1. monoclinic TiSnTe4 (P2/m, monoclinic): rev-vdW-DF2 DOS within ~0.2 eV of EF 0.550 states/eV per atom
2. hexagonal CoGe (P6_3/mmc, hexagonal): r2SCAN+rVV10 DOS within ~0.2 eV of EF 0.536 states/eV per atom, average electron speed at the Fermi level 5.198 10⁵ m/s
3. Na2HgCl3 (P-3m1): DFT (PBEsol) cell volume per atom 24 A^3/atom
4. GeTi3O8 (R3m), +2.4% biaxial strain in the (0001) plane: DFT (PBEsol) lattice constant a 5.967 Å, length of lattice vector c 27.82 Å, density ρ 1.999 g/cm3, average nearest-neighbor distance 1.782 Å, minimum first-shell distance around Ti 1.788 Å, distance from titanium to the furthest atom in its first coordination sphere 1.827 Å
5. trigonal Na6Se5O (P3, trigonal): DFT (PBEsol) calculated band gap 0.0 eV
6. trigonal CrMoN2 (P-3m1, trigonal), at 8 GPa: DFT (PBE) (remark: doubtful) volume change -2.196 %
7. zinc-blende SiGe (F-43m, cubic), +2% [111] uniaxial strain: DFT (PBEsol) calculated band gap 0.4 eV [expt.: Si0.5Ge0.5 (alloy, amorphous): optical gap 1.43 eV (film, hydrogenated a-Si,Ge:H, about 50 at.% Ge, magnetron sputtered, Tauc plot)]
8. trigonal Cd3Zn3S4Se2 (P3m1, trigonal), under biaxial strain of -3% in the (0001) plane: PET-MAD-S 1.6 (machine-learned potential) strain energy per atom 14.23 meV atom⁻¹, mean in-plane stress σ∥ (positive = tensile) -3.350 GPa
9. YTaBr7Cl (P1), +2.4% biaxial strain in the (100) plane, other dimensions held: PBE+D3(BJ) (remark: doubtful) effective mass of electrons 1.98 m₀
10. Ni2In-type Fe2Ge: revTPSS net spin moment 1.3 Bohr magnetons per atom
11. monoclinic SrZnMnF7 (C2, monoclinic): PBE+U lattice constant a 10.55 Å, b-axis length 9.465 Å, length of lattice vector c 5.855 Å, lattice parameter β (conventional cell) 114.7 degrees
12. B1 ZrC, under biaxial strain of +2.4% in the (110) plane: r2SCAN meta-GGA cell volume per atom 14 A^3/atom [expt.: unstrained ZrC (Fm-3m): volume 12.98 Å³/atom (298 K, diffraction)]
13. BaCaTi2O6 (P4/mmm), +1.5% biaxial strain in the (001) plane: PET-MAD-S 1.6 (machine-learned potential) cell volume per atom 12 A^3/atom
14. AlGaPAs (Pmc21), at 2 GPa: DFT (PBEsol) (remark: doubtful) static εr 12
15. Mg2SnGeO6 (R3): SCAN hole effective mass mh* harmonically averaged over directions 2.082 m₀
16. trigonal NbW3S2Se6 (P3m1, trigonal), under biaxial strain of +2.4% in the (0001) plane: r2SCAN+D3(BJ) lattice constant a 3.383 Å, length of lattice vector c 25.39 Å, density ρ 7.803 g/cm3, average nearest-neighbor distance 2.524 Å, minimum first-shell distance around Se 2.546 Å, distance from selenium to the furthest atom in its first coordination sphere 2.582 Å